{"formula": "SnSr2O2S2", "sg": "C2/m, no. 12", "xc": "HSE12s", "calculated band-gap energy [eV]": 3.56}
{"formula": "hafnium titanium sulfide (Hf2TiS6)", "sg": "R-3, no. 148", "case": "at 2 GPa", "xc": "HSE06+D3(BJ)", "calculated lowest direct bandgap [eV]": 1.808, "median optical transition energy E_med [eV]": 4.555}
{"formula": "Hg2Mg4SeTe5", "sg": "Cm, no. 8", "xc": "r2SCAN", "heat of formation [eV atom⁻¹]": -0.80}
{"formula": "C6H12N2S4", "sg": "P-1, no. 2", "case": "at 2 GPa", "xc": "rVV10", "remark": "without LO-TO splitting", "highest phonon wavenumber at q = 0 (without LO–TO splitting) [cm⁻¹]": 3133}
{"formula": "tantalum vanadium carbide (TaV5C4)", "sg": "P4/m, no. 83", "xc": "PBEsol", "average volume per atom [Å3/atom]": 9.6}
{"formula": "BaAu4Sb2", "sg": "R-3m", "xc": "v2-sregTM", "electronic density of states near the Fermi level (within about 0.2 eV) [states/eV per atom]": 0.242}
{"formula": "C2H6Zn", "sg": "P21/c", "case": "at 2 GPa", "xc": "CHGNet 0.3.0+D3(BJ) (machine-learned potential)", "remark": "doubtful: it relaxed to a cell whose proportions differ from the given one's by over 8%", "average volume per atom [Å3/atom]": 7.6, "lab value": "C2H6Zn (P21/c) at ambient pressure: volume = 10.61 Å³/atom (150 K, diffraction)"}
{"formula": "BaCaZr2O6", "sg": "Amm2", "xc": "r2SCAN", "mass density [g/cm³]": 5.215, "mean nearest-neighbour distance [Å]": 2.162, "lattice constant a [Å]": 8.299, "b lattice parameter [Å]": 5.863, "c-axis length [Å]": 5.965, "Zr-site bond length averaged over the 6 nearest neighbours [Å]": 2.092}
{"formula": "ilmenite-type SnZnO3", "case": "+0.75% shear strain between [11-20] and [0001]", "xc": "HSE06", "calculated band-gap energy [eV]": 3.29, "lab value": "unstrained SnZnO3 (R-3): band gap = 3.7 eV (powder, optical absorption)"}
{"formula": "intermetallic Al5Sc3", "sg": "Cmmm, no. 65", "case": "on the lattice of Mg5Sc3", "xc": "HSE06", "electronic density of states near the Fermi level (within about 0.2 eV) [states/eV per atom]": 0.513}
{"formula": "SrAu5", "sg": "P6/mmm", "xc": "PET-OMat-S (machine-learned potential)", "average volume per atom [Å3/atom]": 21.9, "lab value": "volume = 21.10 Å³/atom (diffraction)"}
{"formula": "Ga2In2AsSb3", "sg": "R-3m, no. 166", "xc": "HSE06", "calculated band-gap energy [eV]": 0.00}
{"formula": "rhombohedral Bi", "case": "+1.5% shear strain between [1-100] and [11-20]", "xc": "BEEF-vdW", "E_strained − E_unstrained [meV per atom]": 0.408, "shear stress τ [GPa]": 0.251}
{"formula": "chromium vanadium zirconium nitride (CrVZrN3)", "sg": "P3m1, no. 156", "case": "+1.5% biaxial strain in the (0001) plane, other dimensions held", "xc": "PBEsol", "net magnetic moment μ [μB per atom]": 0.39}
{"formula": "In3Ga3P5As", "sg": "P3m1", "xc": "PET-MAD-S 1.6 (machine-learned potential)", "C44 [GPa]": 32.94, "νH": 0.268, "calculated Vickers hardness (empirical relation) [GPa]": 5.646, "polycrystalline longitudinal elastic wave velocity vl [km/s]": 5.044, "polycrystalline transverse sound velocity [km/s]": 2.840, "elastic Debye temperature θD [K]": 329.0}
{"formula": "BaCaY4O8", "sg": "F-43m", "xc": "HSE06", "calculated band-gap energy [eV]": 5.26}
{"formula": "Ag2N2C2SO", "sg": "Pm, no. 6", "xc": "rev-vdW-DF2", "heat of formation [eV atom⁻¹]": 0.00}
{"formula": "intermetallic NbCo2Ag", "sg": "Fm-3m, no. 225", "xc": "r2SCAN", "average volume per atom [Å3/atom]": 13.4}
{"formula": "Pt3Cu3Ga2", "sg": "Pmmm", "xc": "PET-OMat-S (machine-learned potential)", "average volume per atom [Å3/atom]": 14.0}
{"formula": "RuPt2CoGe2", "sg": "P-6m2", "xc": "PBEsol", "electronic density of states near the Fermi level (within about 0.2 eV) [states/eV per atom]": 0.831}
{"formula": "intermetallic IrCo2Cu2Al", "sg": "Imm2, no. 44", "xc": "HSEsol", "calculated band-gap energy [eV]": 0.00}
{"formula": "Hf3Fe", "sg": "Pm-3n", "xc": "PBEsol", "remark": "not the ground state", "electronic density of states near the Fermi level (within about 0.2 eV) [states/eV per atom]": 1.436, "spin polarization around the Fermi energy [%]": -14.45, "C11 [GPa]": 140.7, "C12 [GPa]": 81.68, "C44 [GPa]": -55.14, "maximum spin magnetic moment on a single atom [μB]": 1.436}
{"formula": "hafnium telluride (HfTe)", "sg": "P4/nmm, no. 129", "case": "+3.6% biaxial strain in the (001) plane, other dimensions held", "xc": "HISS", "remark": "doubtful", "mean carrier speed at the Fermi energy [10⁵ m/s]": 2.765}
{"formula": "Hf2FeN", "sg": "R-3m", "xc": "MACE-MPA-0 (machine-learned potential)", "average volume per atom [Å3/atom]": 14.1}